Formula, Symmetry, System, expt., Method, Remark, Result
Mo5Cr4, No. 139, "neutral vacancy on the Mo sublattice (V_Mo) (8-fold site), 27 atoms/cell", -, r²SCAN, -, N(E) within ~0.4 eV of EF 0.744 states/eV per atom
Ta4Ga2N, Pbam, "(100) surface, 7.2 Å film", -, r²SCAN, -, surface energy σ 2.57 J/m^2
Ti2PdCu2Zn2(10-11) surface, No. 166, 3.6 Å thick layer, -, HSE, doubtful, work function 3.54 eV
TiAgAl2, No. 119, "neutral vacancy on the Al sublattice (V_Al) (site 2 of 2), 36 atoms/cell", -, r²SCAN, -, N(E) within ~0.4 eV of EF 0.755 states/eV per atom
Sc2C, P-3m1, "(11-20) surface, 8.2 Å film", -, HSEsol, -, N(E) within ~0.2 eV of EF 0.455 states/eV per atom
α-MoO3, No. 62, -, band gap = 3.0 eV (orthorhombic layered), HSE, -, calculated maximum gap around the Fermi energy 3.288 eV; calculated ε(lowest unoccupied) − ε(highest occupied) 3.288 eV
scheelite-type ScVO4, No. 88, "La-on-vanadium substitution (La_V), 1/8 substitution", -, r²SCAN, doubtful, ΔE_sub 3.67 eV
Cs2HgF4(001) surface, No. 139, 7.1 Å thick layer, -, N12-SX, -, conduction band minimum below the vacuum level 1.90 eV
SrPt2ZnGe, -, "(100) slab, about 9 Å thick, orientation given in the ordered crystal's axes, with nickel in place of the outermost platinum", -, GGA-PBEsol, -, calculated bandgap energy 0.00 eV
tavorite-type LiNiSO4F, -, -, -, HSE, -, calculated maximum gap around the Fermi energy 5.655 eV; calculated ε(lowest unoccupied) − ε(highest occupied) 5.655 eV; largest on-site spin moment 1.780 μB
In7As2Sb5, No. 1, -, -, r²SCAN, -, lattice parameter along the a axis 4.548 Å; b 10.16 Å; c lattice constant 11.14 Å
In3GaSe3S, No. 26, "2D sheet, 2-layer slab", -, rVV10, -, conduction band minimum below the vacuum level 4.99 eV